{"compound": "Al2BN3", "system": "neutral N vacancy in a sheet, 24-atom cell", "method": "GGA-PBEsol", "cell spin magnetic moment [μ_B]": 1, "maximum local spin moment [μ_B]": 0.072}
{"compound": "beta-MoNi₄", "method": "LDA", "density of states within about 0.2 eV of the Fermi energy [states/eV per atom]": 0.986}
{"compound": "hafnium zirconate(001) surface", "space_group": "P2₁", "system": "5.2-Å-thick slab", "method": "HSE06@PBE", "calculated energy gap [eV]": 4.4}
{"compound": "RuCoAl₂(110) surface", "space_group": "P4/mmm", "system": "8.2-Å-thick slab", "method": "MACE-MPA-0 (machine-learned potential)", "γ_surf [J m-2]": 2.1}
{"compound": "CoRu2Ni2Si10", "space_group": "Imm2", "method": "optB88-vdW", "density of states within about 0.4 eV of the Fermi energy [states/eV per atom]": 0.374}
{"compound": "Sr₂Ba₂IrRhO₈", "space_group": "Amm2", "method": "GGA-PBEsol", "net magnetization [Bohr magnetons per atom]": 0.1}
{"compound": "rhombohedral lanthanum gallium oxide", "space_group": "R3̄c", "measured": "volume = 11.91 Å³/atom (diffraction)", "method": "MACE-MPA-0+D3(BJ) (machine-learned potential)", "V/N [Å^3/atom]": 12}
{"compound": "Fe₃Ga", "system": "film with its surfaces parallel to the (111) planes, thickness ≈ 8 Å, Pt substituted for the outermost Fe", "method": "GGA-PBE", "E_vac − E_F [eV]": 4.8}
{"compound": "Hg₃SeTe₂", "space_group": "P3m1", "method": "GGA-PBEsol", "length of lattice vector a [Å]": 4.524, "length of lattice vector c [Å]": 11.07}
{"compound": "lautite (CuAsS)", "system": "(010) facet, 3.8-Å-thick slab", "method": "PET-OMat-S (machine-learned potential)", "γ_surf [J m-2]": 0.3}
{"compound": "Zr2Sn2S3Se5", "space_group": "P1", "system": "neutral Sn vacancy (next to 1 S and 5 Se), 24-atom cell, from the pure elements", "method": "LDA", "remark": "doubtful: it includes the strain energy of another functional's geometry", "formation enthalpy [eV]": 3.9}
{"compound": "Ti₂CrN₃(010) surface", "space_group": "Immm", "system": "4.2-Å-thick slab", "method": "GGA-PBE", "net magnetization [Bohr magnetons per atom]": 0.4}